First-principles data

Compound  Symmetry  Case  Theory  Remark  Result  measured
Pb4C3Ge  No. 115  at 4 GPa  DFT-LDA  -  volume 18.9 Å³/atom  -
magnesium diselenite  No. 15  -  GGA-PBEsol  without LO-TO splitting  top optical phonon 851 cm-1  -
Pb7SeTe6  No. 12  +1.6% biaxial strain in the (001) plane, other dimensions held  GGA-PBEsol  -  mean distance to the nearest neighbour 3.197 Å; shortest distance from Pb to its first shell of neighbours 3.126 Å; longest distance from Pb to its first shell of neighbours 3.293 Å  -
lanthanum scandium hafnium oxide LaScHf2O7  No. 15  C2 order with 33% unlike pairs  GGA-PBEsol  -  density 6.202 g/cm³; mean distance to the nearest neighbour 2.005 Å; lattice constant a 11.95 Å; lattice constant b 9.324 Å; lattice constant c 6.871 Å; β of the conventional cell 114.0 °  -
intermetallic AuCuSn2  No. 44  -  GGA-PBEsol  -  volume 20.4 Å³/atom  -
AgCuIn  I4mm  -  MACE-MPA-0 (machine-learned potential)  -  lowest optical phonon at the zone centre (negative if imaginary) 100.7 cm⁻¹  -
silver copper selenide  No. 63  at 20 GPa  PET-OMat-S+D3(BJ) (machine-learned potential)  -  volume 14.0 Å³/atom  AgCuSe (Pmmn) at ambient pressure: volume = 17.57 Å³/atom (diffraction)
rhombohedral Sb  R-3m  -  GGA-PBE  doubtful  density of states within about 0.2 eV of the Fermi level 0.086 states/eV per atom  -
RbK3SeTe4  No. 160  -  HSE06+D3(BJ)  -  computed band gap 1.25 eV  -
intermetallic Mo3Ga  No. 65  -  revPBE  doubtful: it includes the strain energy of another functional's geometry  energy of formation 0.01 eV/atom  Mo3Ga (Pm-3n): formation enthalpy = -66.4 kJ/mol (powder, high-temperature direct synthesis calorimetry)
Nb2TiHfC2N2  No. 156  -  AM05  -  density of states within about 0.2 eV of the Fermi level 0.229 states/eV per atom  -
yttrium vanadium aluminum antimonide Y2V2AlSb  No. 38  -  SevenNet-l3i5 (machine-learned potential)  not the ground state  shear modulus (Hill average) 40.48 GPa; Young's modulus (Hill average) 103.7 GPa; Poisson's ratio (Hill average) 0.281; longitudinal speed of sound in a polycrystal 4.965 km/s; transverse speed of sound in a polycrystal 2.742 km/s; elastic Debye temperature 324.5 K  -
Ga4N3P  No. 187  -  HSE06@PBE  -  computed band gap 0.96 eV  -
Sc2CS  No. 156  -  PET-OMAD-S (machine-learned potential)  -  shear modulus (Hill average) 16.60 GPa; Young's modulus (Hill average) 46.60 GPa; elastic constant C11 102.4 GPa; elastic constant C12 69.14 GPa; elastic constant C13 66.18 GPa; elastic constant C33 121.7 GPa  -
ordered NbS1.5Te0.5  No. 156  -  PBE+D3(BJ)  -  density 5.624 g/cm³; mean distance to the nearest neighbour 2.518 Å; lattice constant a 3.378 Å; lattice constant c 12.24 Å; mean distance from the Nb site to its 6 nearest neighbours 2.550 Å  -
ordered In0.5Al1.5O3  No. 146  +1.5% biaxial strain in the (10-10) plane  GGA-PBE  -  volume 9.9 Å³/atom  -
lithium tantalum niobium oxide Li2TaNbO6  No. 148  +3.38% shear strain between [11-20] and [1-100]  GGA-PBE  -  energy relative to the unstrained cell 4.147 meV/atom; shear stress 3.613 GPa  -
Sn3GeSe8  P2/m  -  HSE06@PBE  -  computed band gap 0.61 eV  -
silicon(IV) oxide  No. 180  -  GGA-PBEsol  doubtful: it includes the strain energy of another functional's geometry  energy of formation -2.86 eV/atom  SiO2 (phase not stated): formation enthalpy = -911 kJ/mol
gallium monosulfide  -  two-dimensional structure, +1.2% biaxial strain in its plane  RPBE  -  ionization energy 6.09 eV  -
BiSbS3  -  two-dimensional structure, +2.4% biaxial strain in its plane  PBE0@PBE  -  electron affinity 4.70 eV  -
TiZr2WSi4  Pmm2  -  GGA-PBEsol  -  density of states within about 0.2 eV of the Fermi level 0.457 states/eV per atom  -
Zr2SSe2Te  -  two-dimensional structure  GGA-PBEsol  doubtful  density of states within about 0.2 eV of the Fermi level 0.135 states/eV per atom  -
Pt  Fm-3m  -  rVV10  -  bulk modulus 226 GPa  bulk modulus = 277 GPa (equation of state from compression to 100 GPa)